Simulation summary

compound, symmetry, case, functional, remark, result, experiment
diamond cubic Sn, -, -, DFT-PBEsol, -, density of states within about 0.2 eV of the Fermi level 0.064 states/eV per atom; shear modulus (Hill average) 22.01 GPa; Young's modulus (Hill average) 56.32 GPa; elastic constant C11 63.30 GPa; elastic constant C12 32.14 GPa; elastic constant C44 27.75 GPa, "C11 69 GPa (gray tin, 300 K), C12 29.3 GPa (gray tin, 300 K), C44 32 GPa (inelastic neutron scattering data); Sn (β (tetragonal), I41/amd): shear modulus 20.6 GPa; Sn (β, I41/amd): Young's modulus 49.9 GPa (293 K)"
barium strontium copper oxide (BaSrCu₄O₄), "I4̄m2, No. 119", -, rigid-ion Morse (force field), doubtful: it relaxed to a cell whose proportions differ from the given one's by over 8%, volume 14.9 Å³ per atom, -
B20 FeSi, -, [111] axis strained uniaxially by +0.8%, DFT-PBEsol, without LO-TO splitting, highest zone-center phonon frequency 480 cm⁻¹, "unstrained FeSi (cubic B20, P213): highest zone-centre phonon 454 cm⁻¹ (single crystal, 4 K, far-infrared reflectivity)"
Ca-Zn-Cu compound CaZn₄Cu, "Cmmm, No. 65", -, DFT-PBEsol, -, longest distance from Ca to its first shell of neighbours 3.349 Å, -
SnGeSi₂O₈, "P1, No. 1", [001] axis strained uniaxially by -0.8%, HSE06@PBE, -, calculated smallest direct gap 4.839 eV, -
manganese antimonide (MnSb), "P6₃/mmc, No. 194", initial symmetry P63/mmc, DFT-PBEsol, -, density of states within about 0.4 eV of the Fermi level 0.820 states/eV per atom; spin polarisation near the Fermi level -30.87 %; largest spin moment on one atom 2.884 μB, "ordered moment 3.3 μB (powder, for Mn, 293 K, form factor extrapolated to H = 0, neutron diffraction)"
Mg-Cd-Pb compound Mg₁₀CdPb, "P6̄2m, No. 189", -, DFT-PBE, -, volume 23.2 Å³ per atom, -
iron cobalt indium germanide (Fe₂Co₄InGe), "R3̄m, No. 166", -, DFT (r2SCAN), doubtful, density of states within about 0.2 eV of the Fermi level 0.231 states/eV per atom; spin polarisation near the Fermi level 41.91 %, -
NbSTe, "P6̄m2, No. 187", -, PBE+D3(BJ), -, formation energy -0.77 eV per atom, -
MnP-type FeP, -, strained +1.12% in shear between [010] and [001], PW91, doubtful, density of states within about 0.2 eV of the Fermi level 0.282 states/eV per atom, -
scandium indium aluminum nitride (ScInAl₂N₄), "I4̄, No. 82", "(001) biaxial strain, ε = -3%", DFT-PBEsol, -, lowest optical phonon at the zone centre (negative if imaginary) 174.0 cm⁻¹; mean electronic relative permittivity 5.981; long-wavelength refractive index (mean over directions) 2.446; birefringence (extraordinary less ordinary index) -0.047, -
L12 Ni3Ge, Pm-3m, -, DFT-PBE, -, formation energy -0.29 eV per atom, "formation enthalpy -117 kJ/mol, or -0.303 eV/atom"
ordered CdS₀.₅Se₀.₅, "P3m1, No. 156", -, LAK, -, volume 28.4 Å³ per atom, -
scandium calcium tantalum oxide (ScCa₂TaO₆), "Pmm2, No. 25", -, MACE-MPA-0 (machine-learned potential), -, shear modulus (Hill average) 48.50 GPa; Young's modulus (Hill average) 125.7 GPa, -
Zn-Ga compound Zn₃Ga, "Immm, No. 71", "(001) biaxial strain, ε = -1%", DFT-PBE, -, longest distance from Ga to its first shell of neighbours 2.979 Å; strain normal to the (001) plane 1.137 %, -
NaAlH4, I41/a, -1.5% biaxial strain in the (001) plane, DFT-PBE, -, volume 11.3 Å³ per atom, unstrained NaAlH4 (I41/a): volume 11.92 Å³/atom (diffraction)